Computed values

r2SCAN+rVV10 predicts that Y2Ga2I5Cl3 (space group P1) has a volume of 36.8 Å³/atom.

PBEsol predicts that Li<sub>2</sub>SrCaMg<sub>2</sub>Si<sub>2</sub>N<sub>6</sub> (space group C2) has a volume of 11.9 Å³/atom.

r²SCAN gives Fe<sub>5</sub>Ni<sub>6</sub>Cu (space group Cmmm) a volume of 11.2 Å³/atom.

r²SCAN gives MgCdPt<sub>3</sub>Si (space group R3m) a volume of 16.3 Å³/atom.

r2SCAN+D3(BJ) gives indium monosulfide (space group R-3m) a volume of 26.5 Å³/atom. Experimentally, InS (Pnnm) has a volume of 23.29 Å³/atom (diffraction).

HSE06 predicts that La<sub>3</sub>LuO<sub>6</sub> (space group Cm) has a volume of 15.5 Å³/atom.

PET-OMAD-S (machine-learned potential) gives In<sub>5</sub>AlAs<sub>2</sub>P<sub>4</sub> (space group P1) a volume of 25.4 Å³/atom.

r²SCAN predicts that Zr<sub>6</sub>Se<sub>3</sub>S (space group Amm2) has a volume of 21.7 Å³/atom.

PBEsol predicts that TaNi2 (space group Fmmm) has a volume of 12.8 Å³/atom. Experiment gives TaNi2 (I4/mmm) a volume of 13.23 Å³/atom (diffraction).

r²SCAN predicts that BaSrAl<sub>4</sub>O<sub>8</sub> (space group P1) has a volume of 14.4 Å³/atom.

WC predicts that aluminum sulfide (space group R-3c) has a volume of 17.4 Å³/atom.

PBEsol predicts that PtSbSe (space group P2<sub>1</sub>3) has a volume of 21.2 Å³/atom.

r2SCAN+SOC gives SrZn<sub>2</sub>In (space group R3m) a volume of 25.1 Å³/atom.

PBEsol predicts that Ruddlesden–Popper Cs<sub>2</sub>PbCl<sub>2</sub>I<sub>2</sub> has a volume of 42.5 Å³/atom.

HSE06 predicts that TiNbCo2Cu (space group Pmc21) has a volume of 13.4 Å³/atom.

PET-OMat-S (machine-learned potential) gives NiPd<sub>5</sub>C<sub>2</sub> (space group C2) a volume of 12.9 Å³/atom.

r²SCAN predicts that MnFe<sub>3</sub>Ni<sub>2</sub> (space group P4mm) (remark: doubtful: it relaxed to a cell whose proportions differ from the given one's by over 8%) has a volume of 12.0 Å³/atom.

HSE06 gives Rb<sub>2</sub>Na<sub>2</sub>Pb<sub>4</sub>SbAs<sub>3</sub> (space group Cm) a volume of 33.4 Å³/atom.

PBEsol predicts that K2BrClF2 (space group Fmm2) has a volume of 22.6 Å³/atom.

MACE-MPA-0 (machine-learned potential) predicts that CsKCdPbO4 (space group P2/m) has a volume of 17.7 Å³/atom.

HSE06 predicts that CsLiAg<sub>2</sub>Br<sub>4</sub> (space group I222) (remark: doubtful: two programs disagree under PBEsol) has a volume of 34.3 Å³/atom.

PET-OMat-S (machine-learned potential) predicts that triclinic CuWO4 (space group P-1) (remark: not the ground state) has a volume of 11.8 Å³/atom. In the lab, it shows a volume of 11.10 Å³/atom (diffraction).

rVV10 gives NbV<sub>3</sub>Te<sub>8</sub> (space group R-3m) a volume of 27.4 Å³/atom.

PBEsol gives Cd<sub>4</sub>Sn<sub>3</sub>GeAs<sub>8</sub> (space group I-4m2) a volume of 27.3 Å³/atom.

PET-MAD-S 1.6 (machine-learned potential) gives Au7Ag3 (space group C2/m) a volume of 17.7 Å³/atom.

r²SCAN predicts that Ti<sub>3</sub>W<sub>5</sub>O<sub>16</sub> (space group P1) has a volume of 10.1 Å³/atom.

HSE06 predicts that Mg<sub>2</sub>Zn<sub>4</sub>Se<sub>4</sub>TeS (space group Cm) has a volume of 24.5 Å³/atom.

PET-OMat-S (machine-learned potential) predicts that Tl<sub>2</sub>WCl<sub>4</sub>Br<sub>2</sub> (space group C2/m) has a volume of 30.9 Å³/atom.

SCAN+rVV10 predicts that palladium tetrafluoride (space group I4<sub>1</sub>md) has a volume of 12.1 Å³/atom. In experiments on PdF4 (Fdd2), the volume is 12.57 Å³/atom (diffraction).

PET-OMAD-S (machine-learned potential) predicts that ZnCd<sub>3</sub>Ta<sub>2</sub>N<sub>6</sub> (space group C2/m) has a volume of 12.0 Å³/atom.

HSE06 gives In<sub>3</sub>GaAl<sub>2</sub>N<sub>6</sub> (space group C2) a volume of 12.9 Å³/atom.

PBEsol predicts that RuNi<sub>5</sub>Cu<sub>2</sub> (space group Immm) has a volume of 11.0 Å³/atom.